Task: estimate the r2SCAN+rVV10 result for CsK2SnBS5 [C2/c].
Answer: calculated E$_{g}$ 2.24 eV

Q: What does HSE06 hybrid DFT give for SrCaCuH$_{5}$ [Ama2]?
A: The calculated E$_{g}$ is 2.86 eV.

Q: What does HSE06 hybrid DFT give for CaBe$_{2}$As$_{2}$ [I4/mmm]?
A: The calculated E$_{g}$ is 1.13 eV.

Task: estimate the HSE06 hybrid DFT result for CsTi3Sn2Sb3 [P6/mmm].
Answer: calculated E$_{g}$ 0.00 eV

Q: What does G0W0 with spin-orbit coupling give for BeAl$_{6}$As$_{4}$Se$_{4}$ [F-43m]?
A: The calculated E$_{g}$ is 2.79 eV.

Task: estimate the r2SCAN+rVV10 result for HfPo$_{2}$ [P-3m1].
Answer: calculated E$_{g}$ 0.00 eV

Task: estimate the DD-r2SCANH with spin-orbit coupling result for TlCuZn$_{14}$S$_{16}$ [I-42m].
Answer: calculated E$_{g}$ 2.14 eV

Task: estimate the HSE06 hybrid DFT result for Tb6IrI10 [P-1] (remark: 4f levels left out).
Answer: calculated E$_{g}$ 0.46 eV

Q: What does HSE06 hybrid DFT give for SrMgB$_{2}$O$_{5}$ [P2$_{1}$/c]?
A: The calculated E$_{g}$ is 6.64 eV.

Task: estimate the PBE0 result for ZrSiO4 [I41/amd].
Answer: calculated E$_{g}$ 7.27 eV
Measurements on it find a band gap of 7.1 eV (estimate from synchrotron-excited luminescence spectra).

Q: What does HSE06 hybrid DFT give for La$_{2}$Th$_{2}$O$_{7}$ [Fd-3m]?
A: The calculated E$_{g}$ is 3.43 eV.

Q: What does r2SCAN meta-GGA give for ordered CoGe$_{0.3}$Si$_{0.7}$ [P2$_{1}$]?
A: The calculated E$_{g}$ is 0.00 eV.

Q: What does r2SCAN meta-GGA give for LiMgOF [P4/mmm]?
A: The calculated E$_{g}$ is 3.88 eV.

Task: estimate the r2SCAN meta-GGA result for orthorhombic PbHfO$_{3}$ [Pbam].
Answer: calculated E$_{g}$ 3.22 eV
Measurements on PbHfO3 (Pbam) find a band gap of 3.4 eV (perovskite, optical measurement).

Task: estimate the HSE06+D3 result for RhPdCu$_{3}$Be$_{5}$ [R3m].
Answer: calculated E$_{g}$ 0.00 eV

Task: estimate the r2SCAN+rVV10 result for YScN$_{2}$ [R-3m].
Answer: calculated E$_{g}$ 0.37 eV

Q: What does HSE06 hybrid DFT give for La$_{6}$Bi$_{8}$O$_{21}$ [C2/m]?
A: The calculated E$_{g}$ is 3.46 eV.

Q: What does HSE06 hybrid DFT give for CuZn$_{2}$AlSe$_{4}$ [I-42m]?
A: The calculated E$_{g}$ is 2.25 eV.

Task: estimate the HSE06 hybrid DFT result for Cd$_{2}$Sn$_{2}$Sb$_{3}$As [C2].
Answer: calculated E$_{g}$ 0.16 eV

Task: estimate the r2SCAN meta-GGA result for YPt$_{2}$Sn [P6$_{3}$/mmc].
Answer: calculated E$_{g}$ 0.00 eV

Task: estimate the r2SCAN meta-GGA result for Zr$_{5}$TaSb$_{3}$ [Immm].
Answer: calculated E$_{g}$ 0.00 eV

Task: estimate the HSE06 hybrid DFT result for ZnGaSbTe [Pmn2$_{1}$].
Answer: calculated E$_{g}$ 1.49 eV

Q: What does r2SCAN meta-GGA give for cubic perovskite SrSiO$_{3}$?
A: The calculated E$_{g}$ is 3.77 eV.

Q: What does HSE06 hybrid DFT give for GaTi$_{2}$VO$_{8}$ [Pc]?
A: The calculated E$_{g}$ is 3.28 eV.